First-principles data

We ran HSE06 on Pt$_{4}$CuGa (space group C2/m) (remark: doubtful: it includes the strain energy of another functional's geometry) and found that its formation energy from the elements is -0.44 eV/atom.

We ran BEEF-vdW on ordered Ta$_{0.75}$Nb$_{0.25}$Cr$_{2}$ (space group P-4m2) (remark: doubtful: it includes the strain energy of another functional's geometry) and found that its formation energy from the elements is -0.08 eV/atom.

When La$_{2}$Sb$_{4}$O$_{8}$BrCl (space group I4/mmm) is calculated with SevenNet-0+D3(BJ) (machine-learned potential), the formation energy from the elements is -2.12 eV/atom.

We ran r²SCAN on La$_{8}$As$_{5}$S$_{3}$ (space group R-3m) and found that its formation energy from the elements is -2.11 eV/atom.

We ran LDA on Sc$_{3}$CoAl$_{3}$Sn$_{2}$ (space group P-62m) (remark: doubtful: it includes the strain energy of another functional's geometry) and found that its formation energy from the elements is -0.65 eV/atom.

We ran WC on KAg$_{3}$ZrSe$_{4}$ (space group P-43m) and found that its formation energy from the elements is -0.70 eV/atom.

When Ca$_{4}$Au$_{6}$In$_{2}$Al$_{7}$Ga (space group I-42m) is calculated with PBEsol, the formation energy from the elements is -0.56 eV/atom.

We ran PBEsol on MgPbSnS$_{3}$ (space group P3m1) and found that its formation energy from the elements is -0.79 eV/atom.

When Ti$_{2}$W$_{2}$CrMoCo$_{10}$ (space group Imm2) is calculated with TM (remark: doubtful: it includes the strain energy of another functional's geometry), the formation energy from the elements is -0.04 eV/atom.

We ran r2SCAN+SOC on CuPSe (space group Pnma) (remark: doubtful: it includes the strain energy of another functional's geometry) and found that its formation energy from the elements is -0.19 eV/atom.

We ran PBEsol on Ti$_{3}$TaRu$_{4}$ (space group P4/mmm) and found that its formation energy from the elements is -0.65 eV/atom.

When Hf$_{2}$Ta$_{2}$V$_{3}$C$_{7}$ (space group R3m) is calculated with r2SCAN-L (remark: doubtful: it includes the strain energy of another functional's geometry), the formation energy from the elements is -0.71 eV/atom.

When Pb2Ge5Se5Te2 (space group Imm2) is calculated with vdW-DF-C09 (remark: doubtful: it includes the strain energy of another functional's geometry), the formation energy from the elements is -0.28 eV/atom.

When HgGa$_{2}$S$_{2}$Se$_{2}$ (space group C2) is calculated with HSE06, the formation energy from the elements is -0.65 eV/atom.

When Zr$_{2}$InN (space group Cmcm) is calculated with r²SCAN, the formation energy from the elements is -1.15 eV/atom.

When Ti$_{3}$Ta$_{3}$GeSi$_{2}$ (space group P-62m) is calculated with PBEsol, the formation energy from the elements is -0.62 eV/atom.

We ran LDA on MgTe (space group Pmmn) (remark: doubtful: it includes the strain energy of another functional's geometry) and found that its formation energy from the elements is -0.76 eV/atom. Experiment gives MgTe (P63mc) a formation enthalpy of -208 kJ/mol (powder, tabulated experimental enthalpy).

When wadsleyite (Mg2SiO4) (space group Imma) is calculated with HSE06, the formation energy from the elements is -2.93 eV/atom. Experimentally, it has a formation enthalpy of -2142 kJ/mol (β, 298 K, assessed from calorimetry and phase equilibria).

We ran HSE06 on LuCuSi (space group P6$_{3}$/mmc) (remark: doubtful: it includes the strain energy of another functional's geometry) and found that its formation energy from the elements is -0.68 eV/atom.

When Ta$_{2}$Mo$_{9}$ (space group P-1) is calculated with r2SCAN+SOC (remark: doubtful: it includes the strain energy of another functional's geometry), the formation energy from the elements is -0.11 eV/atom.

We ran MACE-MPA-0 (machine-learned potential) on Ti2TaNbN4 (space group I4/mmm) and found that its formation energy from the elements is -1.37 eV/atom.

We ran r²SCAN on RhCo$_{3}$Ni$_{2}$ (space group P3m1) and found that its formation energy from the elements is 0.04 eV/atom.

When a sheet of Pb2GeBr6 (space group P-31m) (1 layer) is calculated with HSE06 (remark: doubtful: it includes the strain energy of another functional's geometry), the formation energy from the elements is -0.89 eV/atom.

When Ti$_{2}$Ru$_{5}$Al$_{3}$ (space group P2/m) is calculated with PBEsol, the formation energy from the elements is -0.72 eV/atom.